Simulation summary

Task: estimate the revTPSS result for Yb₂CdS₄ thiospinel.
Answer: energy of formation -1.45 eV/atom

Task: estimate the MACE-MPA-0 (a learned potential that was trained on PBE), at its own relaxed structure and not DFT's result for Hf₂Au (space group I4/mmm, tetragonal).
Answer: energy of formation -0.43 eV/atom

Task: estimate the r2SCAN+D3 result for L21 Pd₂ZrSn.
Answer: energy of formation -0.78 eV/atom

In the lab, Tl2S (anti-CdI2 type) shows a formation enthalpy of -97 kJ/mol, or -0.335 eV/atom.
Q: What does LDA give for Tl₂S (dithallium sulfide) (space group R3, rhombohedral)?
A: The energy of formation is -0.30 eV/atom.

As measured, FePt3 (Pm-3m) has a formation enthalpy of -82.78 kJ/mol (high-temperature direct synthesis calorimetry).
Task: estimate the r2SCAN, corrected for spin-orbit coupling result for L12 FePt3 (space group Pm-3m).
Answer: energy of formation -0.28 eV/atom

In experiments on ZnMoO4 (P-1), the formation enthalpy is -1139.7 kJ/mol.
Q: What does r2SCANh give for triclinic zinc molybdenum oxide?
A: The energy of formation is -1.97 eV/atom.

Q: What does SCAN give for ErBiW2O9 (space group Pnma)?
A: The energy of formation is -2.47 eV/atom.

Experimentally, BaTiO3 (P4mm) has a formation enthalpy of -1659.8 kJ/mol (298 K).
Q: What does GGA-PBEsol give for cubic barium metatitanate?
A: The energy of formation is -3.23 eV/atom.

As measured, InBr3 (C2/m) has a formation enthalpy of -97.2 kcal/mol, or -1.05 eV/atom (298 K).
Task: estimate the vdW-DF-cx result for InBr₃ (indium tribromide) (space group C2/m, monoclinic).
Answer: energy of formation -0.82 eV/atom

As measured, BN (F-43m) has a formation enthalpy of -266.1 kJ/mol (cubic (c-BN), 298 K).
Q: What does GGA-PBEsol give for zinc blende boron nitride?
A: The energy of formation is -1.35 eV/atom.

Experiment gives KBH4 (Fm-3m) a formation enthalpy of -227.4 kJ/mol (298 K).
Q: What does MACE-MPA-0 (a learned potential that was trained on PBE), at its own relaxed structure and not DFT's give for KBH₄ (potassium tetrahydridoborate) (space group P4₂/nmc, tetragonal)?
A: The energy of formation is -0.39 eV/atom.

In experiments on Cr2(SO4)3 (R-3), the formation enthalpy is -695.7 kcal/mol, or -1.775 eV/atom (298 K).
Task: estimate the r2SCAN0 result for Cr₂(SO₄)₃ (chromic sulphate) (space group R3̄, rhombohedral).
Answer: energy of formation -1.84 eV/atom